- Hf<sub>4</sub>ZrC<sub>4</sub>N (space group Imm2, orthorhombic): PET-MAD-S 1.6 (machine-learned potential) bulk modulus 220 GPa
- In<sub>2</sub>B<sub>2</sub>AsP<sub>3</sub> (space group Pm, monoclinic): PBEsol bulk modulus 84 GPa
- Li<sub>8</sub>Se<sub>3</sub>S (space group Pm-3m, cubic): PBE bulk modulus 35 GPa
- A15 Nb<sub>3</sub>Si (space group Pm-3n, cubic): r2SCAN bulk modulus 190 GPa
- Cs<sub>2</sub>SrPbF<sub>6</sub> (space group Fm-3m, cubic): PET-MAD-S 1.6 (machine-learned potential) bulk modulus 43 GPa
- TaNbN<sub>2</sub> (space group P-6m2, hexagonal): PET-OMat-S (machine-learned potential) bulk modulus 338 GPa
- Mg3SnGe2Si2N8 (space group P1): SevenNet-0 (machine-learned potential) bulk modulus 130 GPa
- Au<sub>3</sub>Y<sub>3</sub>Se<sub>4</sub>S<sub>2</sub> (space group R3, rhombohedral): r2SCAN bulk modulus 49 GPa
- InGa2Al2As5 (space group Cm): PET-MAD-S 1.6 (machine-learned potential) bulk modulus 64 GPa
- PdPtTe<sub>2</sub> (space group P-3m1, trigonal): PET-OMAD-S (machine-learned potential) bulk modulus 115 GPa
- MgCd<sub>4</sub>ZnS<sub>6</sub> (space group Pm, monoclinic): MACE-MPA-0 (machine-learned potential) bulk modulus 54 GPa
- MoWSi<sub>4</sub> (space group Cmmm, orthorhombic): PET-OMAD-S (machine-learned potential) bulk modulus 209 GPa
- zinc-blende gallium antimonide (space group F-43m, cubic): PBE+D3 bulk modulus 51 GPa; vs experiment: bulk modulus = 57 GPa (zincblende)
- Sb<sub>2</sub>SeTe<sub>2</sub> (space group Pm, monoclinic): PET-OMat-S (machine-learned potential) bulk modulus 13 GPa; vs experiment: Sb2SeTe2 (R-3m): bulk modulus = 44 GPa (powder, high-pressure X-ray diffraction)
- MoSeTe (space group C2/m, monoclinic): PET-MAD-S 1.6+D3(BJ) (machine-learned potential) bulk modulus 36 GPa
- chalcopyrite magnesium silicon phosphide (space group I-42d, tetragonal): PBEsol bulk modulus 75 GPa
- Ti<sub>6</sub>VW<sub>3</sub>Si<sub>6</sub> (space group P312, trigonal): PET-MAD-S 1.6 (machine-learned potential) bulk modulus 173 GPa
- Cd<sub>8</sub>Se<sub>3</sub>STe<sub>4</sub> (space group P3m1, trigonal): PET-MAD-S 1.6 (machine-learned potential) bulk modulus 43 GPa
- Sr2ScVO6 (space group I4/m): PBEsol bulk modulus 167 GPa
- ZnCdAl<sub>4</sub>O<sub>8</sub> (space group F-43m, cubic): PBE bulk modulus 180 GPa
- Mn<sub>2</sub>FeNi (space group P4mm, tetragonal): MEAM (force field) bulk modulus 153 GPa
- Ba6SiGeI4 (space group Fdd2): PBE bulk modulus 18 GPa
- FeCoPtNi (space group P4mm): LDA bulk modulus 255 GPa
- AuCu2Sn3 (space group C2/m): PET-OMAD-S (machine-learned potential) bulk modulus 86 GPa
- Sb8Te3Se2S7 (space group Pm): PET-MAD-S 1.6+D3(BJ) (machine-learned potential) bulk modulus 24 GPa
- HfTi2N3 (space group I4/mmm): PBEsol bulk modulus 284 GPa
- BeHg3Zn2S6 (space group Cm): SevenNet-0+D3(BJ) (machine-learned potential) bulk modulus 64 GPa
- BN (space group F-43m): PBEsol bulk modulus 387 GPa; vs experiment: bulk modulus = 382 GPa (zincblende, angle-dispersive XRD)
- ZrSc7N8 (space group Fm-3m): MACE-MPA-0 (machine-learned potential) bulk modulus 202 GPa
- RbKSe3 (space group Cm): PET-OMat-S+D3(BJ) (machine-learned potential) bulk modulus 18 GPa
- Fe<sub>3</sub>CoPdNi (space group Amm2, orthorhombic): EAM (force field) bulk modulus 146 GPa
- L12 NiPd<sub>3</sub>: PBEsol bulk modulus 204 GPa